Computed values

Crystal & Space group & System & Theory & Remark & Result & measured \\
\hline
Ni2Pt3Ru5 & P2/m & - & LDA & doubtful & average DOS within approximately ±0.2 eV of the Fermi level 1.354 states/eV per atom & - \\
TaSSe & P-6m2 & - & optB88-vdW & - & average DOS within approximately ±0.2 eV of the Fermi level 0.813 states/eV per atom & - \\
ReMoS6 & P4/m & - & PBEsol & - & average DOS within approximately ±0.2 eV of the Fermi level 0.362 states/eV per atom; isotropic shear modulus μ (Hill approximation) 56.48 GPa; VRH Young's modulus 147.3 GPa; elastic tensor component C11 271.3 GPa; elastic tensor component C12 61.06 GPa; elastic tensor component C13 41.08 GPa & - \\
NbCrCSi & R3m & ε_biax = -2.4% in the (0001) plane & vdW-DF-cx & - & average DOS within approximately ±0.2 eV of the Fermi level 0.919 states/eV per atom; mean Fermi speed 2.708 10⁵ m/s; near-EF spin polarization -6.26 %; maximum local spin moment 0.141 μ_B & - \\
GaNi2Ru & Fm-3m & 12 GPa & PBE & - & average DOS within approximately ±0.2 eV of the Fermi level 1.367 states/eV per atom; mean Fermi speed 1.581 10⁵ m/s; near-EF spin polarization -45.14 %; maximum local spin moment 0.552 μ_B & - \\
MoWTa & Fmm2 & ε_biax = -1.5% in the (001) plane & PBE & - & average DOS within approximately ±0.2 eV of the Fermi level 0.475 states/eV per atom; mean Fermi speed 7.852 10⁵ m/s; E(ε) − E(0) 10.05 meV per atom; mean biaxial stress (tension positive) -6.394 GPa & - \\
WHfSi4 & F222 & - & SCAN & - & average DOS within approximately ±0.2 eV of the Fermi level 0.254 states/eV per atom & - \\
Fe2Pt3Pd3 & P4mm & - & PBE & - & average DOS within approximately ±0.2 eV of the Fermi level 1.029 states/eV per atom; near-EF spin polarization -40.18 %; maximum local spin moment 3.277 μ_B & - \\
V2Ti3N5 & R-3m & 10 GPa & AM05 & doubtful & average DOS within approximately ±0.2 eV of the Fermi level 0.490 states/eV per atom & - \\
In2PSb & R3m & - & optB88-vdW & - & average DOS within approximately ±0.2 eV of the Fermi level 0.068 states/eV per atom & - \\
TiWSi4 & Amm2 & -3.6% uniaxial strain along [001], other dimensions held & PBEsol & - & average DOS within approximately ±0.2 eV of the Fermi level 0.478 states/eV per atom; E(ε) − E(0) 17.09 meV per atom; axial stress under uniaxial loading (tensile positive) -11.59 GPa & - \\
AgIn & P4/mmm & +3.6% biaxial strain in the (001) plane & PW91 & - & average DOS within approximately ±0.2 eV of the Fermi level 0.353 states/eV per atom & - \\
VTiCN & P4/mmm & +2% uniaxial strain along [001], other dimensions held & PW91 & - & average DOS within approximately ±0.2 eV of the Fermi level 0.557 states/eV per atom; mean Fermi speed 4.720 10⁵ m/s & - \\
Al2CuCd & P-3m1 & - & PBE & - & average DOS within approximately ±0.2 eV of the Fermi level 0.350 states/eV per atom; mean Fermi speed 9.909 10⁵ m/s & - \\
Mn2ScInO6 & P-3m1 & ε_biax = -3.6% in the (0001) plane & PBEsol & doubtful & average DOS within approximately ±0.2 eV of the Fermi level 0.150 states/eV per atom; near-EF spin polarization -35.10 % & - \\
hcp Pb & P6_3/mmc & - & LDA & - & average DOS within approximately ±0.2 eV of the Fermi level 0.531 states/eV per atom & - \\
ScGaN2 & P4/mmm & - & PBE & doubtful & average DOS within approximately ±0.2 eV of the Fermi level 0.020 states/eV per atom & - \\
FeNi & Pm-3m & - & LDA & - & average DOS within approximately ±0.2 eV of the Fermi level 1.734 states/eV per atom; mean Fermi speed 2.412 10⁵ m/s; near-EF spin polarization -79.60 %; maximum local spin moment 2.694 μ_B & FeNi (alloy, Fm-3m): ordered moment = 2.6 μB (for Fe, neutron diffuse scattering) \\
NiAs-type CrTe & P63/mmc & +2.4% biaxial strain in the (11-20) plane & BLYP & - & average DOS within approximately ±0.2 eV of the Fermi level 0.716 states/eV per atom; near-EF spin polarization 34.51 %; maximum local spin moment 3.390 μ_B & unstrained CrTe (NiAs type, P63/mmc): ordered moment = 2.45 μB (for Cr) \\
ordered Ta0.75Nb0.25C & Cmmm & - & LDA & - & average DOS within approximately ±0.2 eV of the Fermi level 0.332 states/eV per atom & - \\
AgNi2Rh & P3m1 & - & AM05 & - & average DOS within approximately ±0.2 eV of the Fermi level 1.528 states/eV per atom; mean Fermi speed 2.080 10⁵ m/s; near-EF spin polarization -65.04 %; maximum local spin moment 0.793 μ_B & - \\
R8 Ge & R-3 & ε_biax = +1.6% in the (0001) plane & PBE & doubtful: the average over energy may be far from the value at the Fermi level itself, and can even change the other way & average DOS within approximately ±0.2 eV of the Fermi level 0.143 states/eV per atom & - \\
NbHf2Sc & Pmm2 & ε_biax = +0.75% in the (001) plane & optB88-vdW & - & average DOS within approximately ±0.2 eV of the Fermi level 0.947 states/eV per atom; mean Fermi speed 2.892 10⁵ m/s & - \\
TaNbSi2 & R-3m & at 4 GPa & rSCAN & - & average DOS within approximately ±0.2 eV of the Fermi level 0.572 states/eV per atom; mean Fermi speed 5.300 10⁵ m/s & - \\
Ir5Ru & C2/m & -2.4% uniaxial strain parallel to [001] & rVV10 & - & average DOS within approximately ±0.2 eV of the Fermi level 0.839 states/eV per atom & - \\
CeCsO2 & P4/mmm & +2% [001] uniaxial strain, lateral dimensions fixed & PBE & doubtful & average DOS within approximately ±0.2 eV of the Fermi level 0.873 states/eV per atom; near-EF spin polarization 82.70 % & - \\
ordered Hf0.25Ti0.75N & C2/m & ε_biax = -1% in the (100) plane & r²SCAN & - & average DOS within approximately ±0.2 eV of the Fermi level 0.399 states/eV per atom; E(ε) − E(0) 3.599 meV per atom; mean biaxial stress (tension positive) -5.546 GPa & - \\
Zn2CdMgO4 & P4mm & - & r²SCAN & - & average DOS within approximately ±0.2 eV of the Fermi level 0.056 states/eV per atom & - \\
PbZnH4 & P4/mmm & - & PBE & - & average DOS within approximately ±0.2 eV of the Fermi level 0.156 states/eV per atom & - \\
TlRu2Li & I4/mmm & - & r²SCAN & - & average DOS within approximately ±0.2 eV of the Fermi level 0.645 states/eV per atom; mean Fermi speed 5.165 10⁵ m/s; near-EF spin polarization -19.66 %; maximum local spin moment 1.599 μ_B & - \\
WZrN2 & P-6m2 & - & rSCAN & - & average DOS within approximately ±0.2 eV of the Fermi level 0.369 states/eV per atom; mean Fermi speed 6.444 10⁵ m/s & - \\
ordered Si0.5Sn0.5 & Cm & - & PBE & doubtful & average DOS within approximately ±0.2 eV of the Fermi level 0.052 states/eV per atom & - \\